DFT results

HfTiTe<sub>3</sub> in P2<sub>1</sub>/m by DFT (PBEsol) → unit-cell edge length a 6.967 Å, b-axis length 3.803 Å, c 9.765 Å, crystal density 8.071 g/cm³, mean distance to the closest neighbouring atom 2.761 Å, lattice angle β of the conventional cell 104.3 °
wurtzite InP by DFT (r2SCAN) → unit-cell edge length a 4.168 Å, c 6.844 Å, crystal density 4.702 g/cm³, mean distance to the closest neighbouring atom 2.555 Å, average bond length from In to its 4 closest atoms 2.557 Å [observed: InP (F-43m): density 4.79 g/cm³ (theoretical density); InP (P63mc): a = 4.142, c = 6.801 Å (nanostructure, X-ray diffraction)]